Simulation summary

RbCsZn₂As₂ (space group P3̄m1)
functional: SevenNet-l3i5 (machine-learned potential)
volume: 31 Å³/atom

Mg₂V₂O₇ (magnesium pyrovanadate) (space group P1̄), +1.6% [100] uniaxial strain
functional: MACE-MPA-0 (machine-learned potential)
volume: 13 Å³/atom
experimental value: unstrained Mg2V2O7 (P-1): volume = 12.13 Å³/atom (diffraction)

baddeleyite-type NbNO (space group P21/c)
functional: PBEsol
volume: 11 Å³/atom
experimental value: volume = 10.65 Å³/atom (diffraction)

Cs₂KRuH₆ (space group Fm3̄m)
functional: MACE-MPA-0 (machine-learned potential)
volume: 17 Å³/atom